Computed values

Crystal; Symmetry; System; Theory; Result; expt.
Al₅NiFe; #63; pair: Fe Ni; a learned potential; "ML-potential energy change for the most favourable interchange of two atoms (ML-relaxed cells, not DFT-relaxed) -0.02 eV; energy above the parent crystal of the most favorable other chemical ordering, from a machine-learning interatomic potential in cells optimized by it and not by DFT (smallest cells, or any if clearly below the parent) 0.0 meV/atom"; -
MoPt2-type Pt₂W; -; -; DFT (r2SCAN); magnetic moment per atom 0.00 μ_B/atom; -
Zr8C4O3; C2/m; -; DFT (r2SCAN); bulk elastic modulus 201 GPa; -
Bi₂RhSr; #71; -; r2SCAN+rVV10; bulk elastic modulus 67 GPa; -
InTa₃; #123; -; optB86b-vdW; magnetic moment per atom 0.00 μ_B/atom; -
Cu2GeTeSe2; Cmc21; -; r2SCAN+rVV10; "modulus of rigidity (G) 29 GPa; E 75 GPa"; -
In₅Pd₂Sc₄(120) surface; #55; -; DFT (r2SCAN); specific surface energy 1.19 J m-2; -
SnAlCuSe₄; #82; -; r2SCANh; E_f -0.65 eV/atom; -
SnAlV₄; #156; start: r²SCAN; G0W0 from r2SCAN; "G0W0 electron lifetime at 2 eV 5.4 fs; electron IMFP at 2 eV (G0W0) 0.71 nm; G0W0 quasiparticle lifetime of holes 2 eV below the Fermi level 3.3 fs; inelastic mean free path (IMFP) of 2 eV holes from G₀W₀ 0.6 nm; electron IMFP at 5 eV (G0W0) 0.4 nm"; -
Zr4Cu2In5; P2/m; (001) surface; DFT (r2SCAN); work function 4.20 eV; -
1T-ZrTe2; P-3m1; -; DFT (r2SCAN); "ratio of the two largest principal plasma energies (smaller/larger) 1; α_sol (flat surface) 57 %; light transmittance τv of a layer of thickness 10 nm under daylight illumination 56 %; quasi-static Q_LSPR (−ε1/ε2) at 633 nm 0.16; reflectivity R(λ = 633 nm) 49 %; absolute reflectance anisotropy between polarizations at 633 nm 28 points"; -
Co₈FeZr₃; #160; -; DFT (r2SCAN); bulk elastic modulus 173 GPa; -
PbSb2O6-type CaSb₂O₆; -; -; Boltzmann equation in r2SCAN; "κL,max/κL,min at 300 K (r2SCAN, BTE) 2.72; 300 K lattice thermal conductivity (LTC) in the lowest-κ direction from r2SCAN Boltzmann transport calculations 6.12 W m⁻¹ K⁻¹; r2SCAN average phonon linewidth-to-frequency ratio at 300 K 0.9 %; mean κ_lat at T = 300 K obtained by solving the phonon Boltzmann equation with r2SCAN force constants 13.15 W m⁻¹ K⁻¹"; -
HgNa₂SiTe₄; #82; -; DFT (r2SCAN); bulk elastic modulus 22 GPa; -
Sr₆MgZrB₆O₁₈(32̄1̄2) surface; #148; -; DFT (r2SCAN); ionization potential 5.89 eV; -
Ba₂GeP₂; #14; -; r2SCAN+rVV10; volume per atom 29.4 Å3/atom; -
BiLaO₄; #15; -; DFT (r2SCAN); "calculated density 7.67 g/cm^3; energy relative to competing phases 18 meV/atom; cohesive energy of the solid 5.09 eV/atom"; -
SnZrSe₄; #164; wavelength: 780, thickness: 2000, diameter: 20, bias: 3, gap: HSE06, bands: semilocal; a photodiode's simulation (drift-diffusion, with HSE06's gap and AMSET on r2SCAN's bands); "photodiode quantum efficiency (QE) at 780 nm 0.00 %; bandwidth-efficiency product (BEP) 0.00 GHz"; -
SnS; #62; -; r2SCAN+rVV10; "BTE-calculated LTC along the a axis at 300 K using r2SCAN 1.43 W m⁻¹ K⁻¹; κ_lat,b (300 K, BTE, r2SCAN) 4.19 W m⁻¹ K⁻¹; κph ∥ c (300 K, BTE, r2SCAN) 1.78 W m⁻¹ K⁻¹; κ-weighted median phonon MFP (r2SCAN, BTE, 300 K) 12.5 nm; r2SCAN-BTE orientationally averaged lattice thermal conductivity at 300 K in the isotopically pure limit 2.52 W m⁻¹ K⁻¹; fractional four-phonon contribution to the inverse lifetime of heat-carrying phonons at 300 K from Boltzmann transport theory at the r2SCAN level 10.0 %"; thermal conductivity = 2.42 W/(m K) (single crystal, 300 K, light flash and DSC), thermal conductivity = 3.03 W/(m K) (single crystal, 298 K, lattice part, before Se alloying)
Ti3SnO8; Cmmm; -; hybrid DFT (HSE06); calculated smallest valence-to-conduction band separation at the same k-point 3.36 eV; -
La₂Sr₂O₅; #63; -; r2SCAN with independent particles and HSE06's gap; Abbe number (νd) 36.4; -
Al₃RuNb₂; #194; -; DFT (r2SCAN); E_f -0.54 eV/atom; -
Ge₂SeS; #11; -; perturbation theory (r2SCAN); electronic relative permittivity εel provided to AMSET 11.8; -
K2Cu3Ge5O14; P-1; -; r2SCAN+U+rVV10; "relative weight of four-phonon processes in the scattering of heat-conducting phonons at 300 K (r2SCAN+U Boltzmann transport) 19.1 %; MFP above which phonons contribute half of κL at 300 K from the Boltzmann transport equation with r²SCAN+U 20.1 nm"; -